DFT results

DFT (PBEsol) run on trigonal ScHf3C2O2 (P3m1) finished: density of states within about 0.2 eV of the Fermi energy = 0.279 states/eV per atom
DFT (PBEsol) run on tetragonal TiCo2Sn (P4/mmm), biaxial ε∥ = -1%, (001) plane finished: density of states within about 0.2 eV of the Fermi energy = 0.808 states/eV per atom, mean Fermi velocity ⟨vF⟩ = 1.937 10⁵ m/s, electron spin polarization in an energy window around EF = -29.90 %, largest on-site spin moment = 0.723 μ_B, total energy per atom referenced to zero strain = 2.571 meV per atom, half-trace of the in-plane stress tensor (compression negative) = -3.042 GPa; vs measured: unstrained TiCo2Sn (Fm-3m): ordered moment = 1.03 μB (for Co, Moment per Co)
PBEsol+SOC run on hexagonal ScIrAl (P-62m) finished: density of states within about 0.2 eV of the Fermi energy = 0.656 states/eV per atom
r2SCAN meta-GGA run on tetragonal CuMo8 (I4/mmm), using the TiMo8 cell parameters finished: density of states within about 0.2 eV of the Fermi energy = 0.753 states/eV per atom, isotropic shear modulus μ (Hill approximation) = 76.91 GPa, E_VRH = 207.2 GPa, elastic constant C11 = 320.6 GPa, elastic constant C12 = 187.2 GPa, elastic constant C13 = 154.5 GPa
PBEsol+SOC run on tetragonal CsNaLiNiO2 (I-4m2) finished: density of states within about 0.2 eV of the Fermi energy = 0.740 states/eV per atom, largest on-site spin moment = 0.753 μ_B, maximum absolute site-resolved orbital moment m_orb = 0.218 μ_B
r2SCAN meta-GGA run on Co (Pm-3n) finished: density of states within about 0.2 eV of the Fermi energy = 1.087 states/eV per atom, electron spin polarization in an energy window around EF = -76.69 %, largest on-site spin moment = 1.929 μ_B; vs measured: Co (phase not stated): ordered moment = 1.71 μB (for Co, spin moment, 3d plus 4s, neutron diffraction)
r2SCAN+SOC run on hexagonal UReB3 (P63/mmc), under biaxial strain of +3.6% in the (0001) plane, other dimensions fixed finished: density of states within about 0.2 eV of the Fermi energy = 0.969 states/eV per atom, total energy per atom referenced to zero strain = 59.23 meV per atom, half-trace of the in-plane stress tensor (compression negative) = 21.07 GPa
r2SCAN meta-GGA run on rhombohedral RuCo3Ag (R3m), P = 8 GPa finished: density of states within about 0.2 eV of the Fermi energy = 0.798 states/eV per atom, electron spin polarization in an energy window around EF = -33.74 %, largest on-site spin moment = 1.987 μ_B
BEEF-vdW run on tetragonal Ba2AgMg4Al3 (P-4m2) finished: density of states within about 0.2 eV of the Fermi energy = 0.607 states/eV per atom
LAK run on Ta2NbN3 (P-6), +0.75% biaxial strain in the (0001) plane finished: density of states within about 0.2 eV of the Fermi energy = 0.087 states/eV per atom
LAK run on Ge7C (Pmm2) finished: density of states within about 0.2 eV of the Fermi energy = 0.033 states/eV per atom
r2SCAN meta-GGA run on orthorhombic Hf3Nb3Pt2 (Pmm2), uniaxial [010] strain of -4.5% finished: density of states within about 0.2 eV of the Fermi energy = 0.569 states/eV per atom, total energy per atom referenced to zero strain = 38.26 meV per atom, longitudinal stress in uniaxial tension (+) or compression (−) = -15.46 GPa
GAM run on tetragonal PbHg4S5 (I4/mmm), P = 1 GPa finished: density of states within about 0.2 eV of the Fermi energy = 0.262 states/eV per atom
DFT-LDA run on rhombohedral ordered Al0.5Ga0.5 (R-3m), biaxial ε∥ = -0.5%, (0001) plane finished: density of states within about 0.2 eV of the Fermi energy = 0.397 states/eV per atom, mean Fermi velocity ⟨vF⟩ = 14.07 10⁵ m/s
N12 run on orthorhombic AgAu2Pb (Cmc21), biaxial ε∥ = -1.5%, (100) plane (remark: doubtful) finished: density of states within about 0.2 eV of the Fermi energy = 0.380 states/eV per atom
DFT-LDA run on trigonal Cr2NbTe6 (P-31m) (remark: not the ground state) finished: density of states within about 0.2 eV of the Fermi energy = 0.611 states/eV per atom, electron spin polarization in an energy window around EF = 8.32 %, largest on-site spin moment = 2.128 μ_B